DFT-PBE gives RhCuAl2 (space group Fm-3m) a cell volume per atom of 14 Å3/atom.
DFT-PBE gives fcc Cu (at 3 GPa) a cell volume per atom of 12 Å3/atom. In the lab, Cu (Fm-3m) at ambient pressure shows a volume of 11.81 Å³/atom (diffraction).
PBE+D3 predicts that fluorite-type Cl2Sr (ε_[111] = -3%, uniaxial) has a cell volume per atom of 28 Å3/atom. Measurements on unstrained Cl2Sr (Fm-3m) find a volume of 28.30 Å³/atom (diffraction).
DFT (LDA) gives stishovite (O2Si) (space group P42/mnm) (at 8 GPa) a cell volume per atom of 8 Å3/atom. Experimentally, O2Si (P42/mnm) at ambient pressure has a volume of 7.77 Å³/atom (300 K, diffraction).
PET-OMAD-S (machine-learned potential) predicts that InAlN2 (space group R3m) (-1.6% biaxial strain in the (0001) plane) has a cell volume per atom of 13 Å3/atom.
DFT-r2SCAN predicts that hexagonal ILa (space group P63/mmc) has a cell volume per atom of 33 Å3/atom. When it is measured, the volume is 32.46 Å³/atom (diffraction).
PBE+D3 gives 2H-SnS2 (space group P-3m1) (+1.6% biaxial strain in the (0001) plane) a cell volume per atom of 24 Å3/atom.
PET-MAD-S 1.6+D3(BJ) (machine-learned potential) gives rock-salt NaF (space group Fm-3m) (+1% biaxial strain in the (001) plane) a cell volume per atom of 12 Å3/atom. In experiments on unstrained NaF (Fm-3m), the volume is 12.44 Å³/atom (303 K, diffraction).
MACE-MPA-0 (machine-learned potential) predicts that ZnGeO3 (space group R-3c) has a cell volume per atom of 12 Å3/atom.
DFT (LDA) gives 1T-LiS2Ti (space group P-3m1) (+0.8% (11-20) biaxial strain) a cell volume per atom of 15 Å3/atom. In the lab, unstrained LiS2Ti (P-3m1) shows a volume of 16.03 Å³/atom (diffraction).
Vashishta (force field) predicts that zinc blende InP (space group F-43m) (at 3 GPa) has a cell volume per atom of 24 Å3/atom. Experimentally, InP (F-43m) at ambient pressure has a volume of 25.03 Å³/atom (diffraction).
SCAN gives trigonal BGaP2 (space group P3m1) (+2.4% (0001) biaxial strain) a cell volume per atom of 17 Å3/atom.